Simulation summary

We ran hybrid DFT (HSE06) on Ba8La15WO32 [R-3m] and found that its computed VBM–CBM gap is 1.39 eV.

When Cd3MgS4 [P-43m] is calculated with DFT (r2SCAN), the computed VBM–CBM gap is 2.09 eV.

We ran hybrid DFT (HSE06) on Tm2OS2 [P21/c] (remark: 4f levels left out) and found that its computed VBM–CBM gap is 3.68 eV.

When MgY2Ge2 [P4/mbm] is calculated with DFT (PBEsol), the computed VBM–CBM gap is 0.00 eV.

When AlGa2N3 [Imm2] is calculated with hybrid DFT (HSE06), the computed VBM–CBM gap is 3.75 eV. Measurements on AlGa2N3 (alloy, P63mc) find a band gap of 4.09 eV (film, photoluminescence peak).

We ran hybrid DFT (HSE06) on LaSb3O9 [Cmcm] and found that its computed VBM–CBM gap is 3.60 eV.

When CaMgTi2O6 [R3] is calculated with hybrid DFT (HSE06), the computed VBM–CBM gap is 5.33 eV.

When Ni6Ca2SiC [R-3m] is calculated with hybrid DFT (HSE06), the computed VBM–CBM gap is 0.00 eV.

When Cd8Mg3SrTe12 [P1] is calculated with HSEsol, the computed VBM–CBM gap is 1.99 eV.

We ran hybrid DFT (HSE06) on AsPO4 [Pnma] and found that its computed VBM–CBM gap is 6.53 eV.

We ran DD-r²SCANH with spin-orbit coupling on chalcopyrite AgGaSe2 [I-42d] and found that its computed VBM–CBM gap is 1.57 eV. In experiments on it, the band gap is 1.7 eV (optical absorption edge).

We ran hybrid DFT (HSE06) on Sc6Ca2SrO12 [P-3] and found that its computed VBM–CBM gap is 4.61 eV.

We ran an optimally tuned hybrid with spin-orbit coupling on GaInAg2Te2Se2 [C2] and found that its computed VBM–CBM gap is 1.18 eV.

When Rb6Si2O7 [P21/c] is calculated with hybrid DFT (HSE06), the computed VBM–CBM gap is 4.84 eV.

When Li2HgSiSe4 [I-42m] is calculated with hybrid DFT (HSE06), the computed VBM–CBM gap is 2.27 eV.

We ran DFT (r2SCAN) on PbBi4S7 [C2/m] and found that its computed VBM–CBM gap is 1.13 eV.